Experimentally, Y2Ge2O7 (P41212) has a volume of 13.02 Å³/atom (diffraction).
Task: estimate the r2SCAN+rVV10 result for pyrochlore yttrium pyrogermanate.
Answer: volume 11.0 Å³ per atom

Task: estimate the r2SCAN+rVV10 result for MgZn2Te3 in I-4m2.
Answer: volume 29.8 Å³ per atom

Task: estimate the r²SCAN result for BeGa$_2$O$_4$ in Pnma.
Answer: volume 9.0 Å³ per atom

Task: estimate the r²SCAN result for Ni$_{28}$Pt$_4$Ge$_{30}$BAs in P1.
Answer: volume 13.6 Å³ per atom